TeSeO4 (Cc) by DFT-r2SCAN => theoretical widest gap near the Fermi level 3.339 eV, theoretical gap between filled and empty levels 3.339 eV
CdSnO3 (Pnma), Ge substituting for Sn, 1 in 8 by ωB97X => theoretical widest gap near the Fermi level 7.442 eV, theoretical gap between filled and empty levels 7.442 eV [expt.: undoped CdSnO3 (Pnma): band gap 3.0 eV (powder)]